Simulation summary

Calculations on CsHgP [Cmcm] with r2SCAN+rVV10 yield a magnetic moment of 0.00 μ_B/atom.
With DFT-r2SCAN, we obtain for LaPO4 (lanthanum phosphate) [I41/a] a calculated minimum direct band gap of 5.05 eV. As measured, LaPO4 (P21/c) has an optical gap of 8.0 eV (host exciton creation energy near 10 K).
Calculations on MgB4O7 (magnesium tetraborate) [R-3] with DFT-r2SCAN yield a r2SCAN high-frequency relative permittivity of 2.65.
Calculations on RbIBr2 [I4/mcm] with DFT-r2SCAN yield a r2SCAN high-frequency relative permittivity of 5.21.
Calculations on Mg2IrH5 [I4mm] with DFT-r2SCAN yield a formation energy per atom of -0.43 eV atom⁻¹.
Calculations on GaInPt [F-43m] with r2SCAN+rVV10 yield a flat-surface solar absorptance of 24 % and a median-to-maximum ratio of the plasma frequencies along the three principal axes of 1.
Calculations on F5K [Imm2] with r2SCAN, of the electrons alone yield an optical birefringence of 0.674 and an optical refractive index of 1.581.
With DFT-HSE06, we obtain for LiHgB3O6 [P-1] (remark: without LO-TO splitting) an ω_max(Γ) of 1575 cm^-1.
With PET-MAD, harmonic (on a structure that the potential relaxed and DFT didn't), we obtain for HfZrH [Cmme] (element: H) a lowest zone-center optical phonon frequency (MLIP, imaginary shown as negative) of 86 cm^-1, a highest Γ-point phonon frequency without LO-TO splitting (machine-learning potential) of 1430 cm^-1, a minimum phonon frequency over cell-doubling q-points with a machine-learned interatomic potential (negative values denote imaginary frequencies) of 66 cm^-1, an imaginary soft-mode frequency from an ML potential (most negative value, 0 if none) of 0 cm^-1, a phonon ω_max (MLIP) of 1483 cm^-1 and an average vibrational frequency calculated with a machine-learned force field of 537 cm^-1.
Calculations on As2ClGa3S [R3m] with vdW-DF3-opt2 yield a magnetic moment of 0.00 μ_B/atom.
With a learned potential, harmonic, on a structure that the potential relaxed and DFT didn't, we obtain for BaNNbO2 [P4/nmm] a lowest zone-center optical phonon frequency (MLIP, imaginary shown as negative) of 94 cm^-1, a highest Γ-point phonon frequency without LO-TO splitting (machine-learning potential) of 823 cm^-1, a minimum phonon frequency over cell-doubling q-points with a machine-learned interatomic potential (negative values denote imaginary frequencies) of 66 cm^-1, an imaginary soft-mode frequency from an ML potential (most negative value, 0 if none) of 0 cm^-1, a phonon ω_max (MLIP) of 935 cm^-1 and an average vibrational frequency calculated with a machine-learned force field of 322 cm^-1.
With DFT-r2SCAN, we obtain for P7Zr8 [Fm-3m] a bandwidth of hyperbolic dispersion of 0.00 eV, a metric chroma (C*) of 15, a L* of 75, an a* of 4, a b* value of 14 and a smallest eigenvalue of the plasma frequency tensor of 3.91 eV.
Calculations on Sr4Cu3Ga [P-6m2] with DFT-PBEsol yield a magnetic moment of 0.00 μ_B/atom.
With DFT-HSE06, we obtain for CuHfKS2Te [Cmcm] a calculated minimum direct band gap of 0.48 eV.
Calculations on As2Na2S3Se [P1] with DFT-r2SCAN yield a formation energy per atom of -0.70 eV atom⁻¹.
With r2SCAN+rVV10, we obtain for CsI2Tl [P4/mmm] an atomic volume of 41.6 Å^3/atom.